Calculated properties

magnesium lead bromide (MgPbBr$_4$) [P2/m, No. 10]
functional: HSE06+D3
computed minimum direct energy gap: 4.484 eV
reciprocal of the direction-averaged inverse hole effective mass: 0.869 m₀

cadmium tin selenide (CdSn$_3$Se$_4$) [P4/mmm, No. 123], (110) surface, 11.8 Å slab
functional: HSE06 hybrid DFT
computed minimum direct energy gap: 1.029 eV

strontium platinum oxide (SrPtO$_3$) [R$\bar{3}$, No. 148]
functional: HSE06 hybrid DFT
computed minimum direct energy gap: 3.072 eV
reciprocal of the direction-averaged inverse hole effective mass: 3.091 m₀

cesium gold bromide (Cs$_3$Au$_2$Br) [P4/mmm, No. 123], (101) surface, 8.0 Å slab
functional: r²SCAN+D3(BJ)
computed minimum direct energy gap: 1.803 eV

Ge3SeTe2 [P3m1], (11-20) surface, 8.2 Å film
functional: HSE06 hybrid DFT
computed minimum direct energy gap: 1.428 eV

Pb3CdSeTe3 [Cm], (010) surface, 4.4 Å film
functional: HSE06 hybrid DFT
computed minimum direct energy gap: 2.328 eV

TeAsI [P21/m], sheet, 4 layers
functional: HSE06+D3
computed minimum direct energy gap: 1.393 eV

AuBa$_2$O$_2$I [R$\bar{3}$m, No. 166], (11$\bar{2}$0) surface, 6.5 Å slab
functional: revTPSS
computed minimum direct energy gap: 2.021 eV

Ba-Pd-Zn compound Ba$_6$Pd$_2$Zn, thin (11$\bar{2}$0)-oriented layer, about 8 Å thick, orientation given in the ordered crystal's axes, with calcium in place of the outermost barium
functional: HSE12+SOC
remark: doubtful: the gap is so narrow that the bands may be crossed or inverted
computed minimum direct energy gap: 0.093 eV

GaAl4As2Sb3 [I-4m2]
functional: HSE06 hybrid DFT
computed minimum direct energy gap: 1.593 eV

CdCu$_2$SiS$_3$Se [Cm, No. 8]
functional: DFT-LDA
computed minimum direct energy gap: 0.653 eV

cesium zinc arsenide (CsZnAs) [P$\bar{6}$m2, No. 187], (11$\bar{2}$0) surface, 4.2 Å slab
functional: DFT (PBEsol)
computed minimum direct energy gap: 1.326 eV

Ga3NP2 [Imm2], (010) surface, 16.4 Å film
functional: r²SCAN+rVV10
computed minimum direct energy gap: 0.697 eV

yttrium scandium telluride (YScTe$_3$) [P2$_1$/m, No. 11], (010) surface, 8.4 Å slab
functional: DFT (PBEsol)
computed minimum direct energy gap: 0.916 eV

R-Nb2O5 [C2/m]
functional: HSE03
computed minimum direct energy gap: 4.279 eV
expt.: Nb2O5 (orthorhombic, Pbam): band gap 3.5 eV

Re2SSe2Te [P-1], sheet, 2 layers
functional: HSE06+D3
computed minimum direct energy gap: 1.920 eV

magnesium yttrium aluminum germanide (MgYAlGe$_2$) [P3m1, No. 156], (11$\bar{2}$0) surface, 6.4 Å slab
functional: r2SCAN meta-GGA
remark: doubtful: the gap is so narrow that the bands may be crossed or inverted
computed minimum direct energy gap: 0.180 eV

ordered Mg$_{0.5}$Hg$_{0.25}$Zn$_{0.25}$Te [P3m1, No. 156], (11$\bar{2}$0) surface, 6.7 Å slab
functional: AM05
computed minimum direct energy gap: 2.188 eV

InGaS2 [P21/m]
functional: r2SCAN meta-GGA
computed minimum direct energy gap: 1.575 eV

Sr2AuSb [Fm-3m], (110) surface, 13.7 Å film
functional: HISS+SOC
computed minimum direct energy gap: 0.642 eV

ordered Sc$_{0.25}$In$_{0.25}$Al$_{0.5}$N [P3m1, No. 156], (11$\bar{2}$0) surface, 8.3 Å slab
functional: HSEsol
computed minimum direct energy gap: 2.507 eV

GaAl3P2As2 [P3m1], (11-20) surface, 3.9 Å film
functional: HISS
computed minimum direct energy gap: 3.201 eV

Ga$_4$BAs$_3$Sb$_2$ [R3m, No. 160], (11$\bar{2}$0) surface, 8.0 Å slab
functional: r2SCAN meta-GGA
computed minimum direct energy gap: 0.961 eV

scheelite yttrium lithium fluoride
functional: HISS
computed minimum direct energy gap: 11.47 eV
expt.: band gap 10.0 eV (scheelite)

germanium telluride [P3m1, No. 156], two-dimensional structure, thickness 1 layer
functional: vdW-DF-C09
computed minimum direct energy gap: 2.131 eV

indium aluminum arsenide (InAl$_5$As$_6$) [C2, No. 5], (100) surface, 18.3 Å slab
functional: HSE06 hybrid DFT
computed minimum direct energy gap: 1.642 eV

ordered Mg$_{0.4}$Cd$_{0.6}$Te [R3m, No. 160]
functional: HSE06 hybrid DFT
computed minimum direct energy gap: 1.934 eV
expt.: Mg0.4Cd0.6Te (alloy, F-43m): band gap 2.35 eV (film, 5 K)

calcium magnesium oxide (Ca$_2$MgO$_3$) [Immm, No. 71], (001) surface, 14.6 Å slab
functional: HSEsol
computed minimum direct energy gap: 3.234 eV

hafnium platinum oxide (HfPt$_2$O$_6$) [P$\bar{3}$1m, No. 162]
functional: HISS
computed minimum direct energy gap: 4.381 eV

indium gallium aluminum nitride (InGa$_3$Al$_2$N$_6$) [P31m, No. 157], (10$\bar{1}$0) surface, 4.8 Å slab
functional: N12-SX
computed minimum direct energy gap: 2.699 eV

NaHgSe [C2/m], (010) surface, 5.4 Å film
functional: DFT-LDA
computed minimum direct energy gap: 1.904 eV

LaH2Cl [R-3m], sheet, 1 layer
functional: rVV10
computed minimum direct energy gap: 2.877 eV